When GeTe (R3m) is measured, the formation enthalpy is -7.8 kcal/mol, or -0.169 eV/atom (298 K). alpha-GeTe was studied in LDA (remark: doubtful: it includes the strain energy of another functional's geometry), where its ΔEf equals -0.1 eV atom⁻¹.
Within PBE, Al2Ga11Cr2Nb3 in No. 65 is found to have a ΔEf of -0.2 eV atom⁻¹.
Ca2HfSnO6 in Pmm2 was studied in MACE-MPA-0 (machine-learned potential), where its ΔEf equals -2.9 eV atom⁻¹.
Within AM05, GaCu7 in No. 10 is found to have a ΔEf of 0.0 eV atom⁻¹.
Hg5S3Se2 in No. 8 was studied in PET-OMat-S (machine-learned potential), where its ΔEf equals -0.1 eV atom⁻¹.
Ni6MnV in No. 25 was studied in PBEsol, where its ΔEf equals -0.2 eV atom⁻¹.
Within LDA, an isolated sheet of MgO is found to have a ΔEf of -2.6 eV atom⁻¹.
LuPtSn2 in P4/mmm was studied in PBEsol, where its ΔEf equals -0.6 eV atom⁻¹.
PbSiGe2 in No. 156 was studied in WC (remark: doubtful: it includes the strain energy of another functional's geometry), where its ΔEf equals 0.2 eV atom⁻¹.
Within PET-OMat-S (machine-learned potential), Cs2AgGaCl6 in P4/mmm is found to have a ΔEf of -1.5 eV atom⁻¹.
Within PET-OMAD-S (machine-learned potential), BiHgAgS3 in No. 9 is found to have a ΔEf of -0.2 eV atom⁻¹.
Within PET-OMat-S (machine-learned potential), Ni4AgCuSn2 in R-3m is found to have a ΔEf of -0.1 eV atom⁻¹.
Within PBE, Ta3W3Al2C4 in P-3m1 is found to have a ΔEf of -0.3 eV atom⁻¹.
Within SevenNet-l3i5 (machine-learned potential), Zr2PbBaO6 in No. 8 is found to have a ΔEf of -2.8 eV atom⁻¹.
NiCoRuSi6 in No. 156 was studied in optB88-vdW (remark: doubtful: it includes the strain energy of another functional's geometry), where its ΔEf equals -0.3 eV atom⁻¹.
Within PBEsol+D3, La2GaAlO6 in P4/mmm (remark: doubtful: it includes the strain energy of another functional's geometry) is found to have a ΔEf of -3.2 eV atom⁻¹.
Within PBEsol, Pb3S2Se in No. 10 is found to have a ΔEf of -0.5 eV atom⁻¹.
Within MACE-MPA-0 (machine-learned potential), Sn2Pb2SeTe3 in No. 47 is found to have a ΔEf of -0.4 eV atom⁻¹.
Zr3Nb3Ga2 in Pmm2 was studied in r2SCAN (remark: doubtful: it includes the strain energy of another functional's geometry), where its ΔEf equals -0.2 eV atom⁻¹.
ZnCdMgTe3 in No. 156 was studied in SevenNet-l3i5 (machine-learned potential), where its ΔEf equals -0.6 eV atom⁻¹.
Within r2SCAN, In4ZnMgO8 in No. 216 is found to have a ΔEf of -2.0 eV atom⁻¹.
Within optB88-vdW, Mo2Nb2Ge3Si5 in No. 38 is found to have a ΔEf of -0.1 eV atom⁻¹.
As measured, CoLiO2 (R-3m) has a formation enthalpy of -678.1 kJ/mol (powder, 298 K, high-temperature oxide melt drop solution calorimetry). HT-CoLiO2 was studied in r2SCAN (remark: doubtful: it includes the strain energy of another functional's geometry), where its ΔEf equals -1.8 eV atom⁻¹.
Au2AgN in No. 123 was studied in PBEsol, where its ΔEf equals 0.8 eV atom⁻¹.